Computed values

1. Be2ZnCd5S8 (C2): HSE06 hybrid DFT computed electronic band gap 2.88 eV
2. AlGa3AsSb3 (P3m1), +1% biaxial strain in the (0001) plane: r2SCAN meta-GGA strain along the (0001) plane normal -0.362 %
3. C20H12Cl2N4O4 (Cc): PBEsol0 computed E_g^dir 3.086 eV
4. Pb2SnSiSb4 (I-4): r2SCAN meta-GGA computed electronic band gap 0.00 eV
5. phi-AgIn2 (I4/mcm): vdW-DF3-opt1 near-Fermi-level density of states (DOS, window half-width ≈ 0.2 eV) 0.405 states/eV per atom
6. GaAl4As5 (I-4m2), under uniaxial strain of +1% in the [110] direction: PET-OMAD-S (machine-learned potential) volume 22.9 A^3/atom
7. LuCu4 (I4/m): GGA-PBEsol lowest Γ-point phonon frequency excluding acoustic modes (imaginary reported as negative) 107.7 cm^-1
8. Al2TeSe (P3m1): rev-vdW-DF2 volume 28.1 A^3/atom
9. In3GaAl2Sb5P (Cm): HSE06 hybrid DFT computed E_g^dir 0.898 eV, median photon energy of the optical transitions 3.794 eV
10. BaNiSn3 (I4mm): HSE06 hybrid DFT near-Fermi-level density of states (DOS, window half-width ≈ 0.2 eV) 0.294 states/eV per atom
11. Sc2In3AlN6 (P3m1), (0001) in-plane biaxial strain of +1.2%: HSE06 hybrid DFT volume 11.6 A^3/atom
12. AgAlSe2 (P-4m2): AM05 computed electronic band gap 0.74 eV [experiment: AgAlSe2 (I-42d): band gap = 2.55 eV]
13. K3Mg2F7 (I4/mmm): HSE06 hybrid DFT computed electronic band gap 9.05 eV
14. Ti3Ru (Fm-3m): SCAN magnetization M 0.75 Bohr magnetons per atom
15. CaHfN2 (I4_1/amd): GGA-PBEsol volume 12.6 A^3/atom
16. Pb5CdSe3S3 (P4/mmm): MN15 (remark: doubtful) computed electronic band gap 1.89 eV